When NbWMo6 in Pmmm, orthorhombic (m/n superlattice, m = 2, n = 2) is calculated with PBE+SOC, the calculated band gap is 0.00 eV.
We ran PBE+D3 on K2TlInO2Se2 in Pmm2 (1 + 1 superlattice) and found that its volume is 27.1 Å³ per atom.
When a sheet of Sb2Se3 (two layers, parallel, Se over Sb) is calculated with PBE0@PBE, the calculated band gap is 0.98 eV.
We ran GGA-PBEsol on ordered Cd0.5Zn0.5O in P3m1, trigonal and found that its volume is 13.9 Å³ per atom.
When a two-dimensional crystal of AsSbSe2Te (bilayer, 180° twist, Se on top of Te) is calculated with PBE+D3(BJ), the lattice constant a is 3.961 Å, the mean distance to the nearest neighbour is 2.773 Å, the height between the outermost atoms is 16.54 Å and the spacing of the two layers' centres is 9.577 Å.
When ZrCl4 (zirconium tetrachloride) in P2/c, monoclinic is calculated with PBE+D3(BJ), the formation energy is -1.92 eV per atom. Experimentally, it has a formation enthalpy of -230 kcal/mol (298 K).
When chalcopyrite silver aluminum sulfide is calculated with GGA-PBEsol, the hole mass (harmonic mean over directions) is 0.686 m_e.
We ran DFT-LDA on tetragonal WSi2 in I4/mmm and found that its elastic constant C33 is 576.3 GPa, its elastic constant C44 is 215.4 GPa, its Poisson's ratio (Hill average) is 0.166, its longitudinal speed of sound in a polycrystal is 7.123 km/s, its transverse speed of sound in a polycrystal is 4.506 km/s and its elastic Debye temperature is 625.4 K. In experiments on it, the C33 is 552.3 GPa, the C44 is 211.6 GPa, the Poisson's ratio is 0.14 and the Debye temperature is 715 K.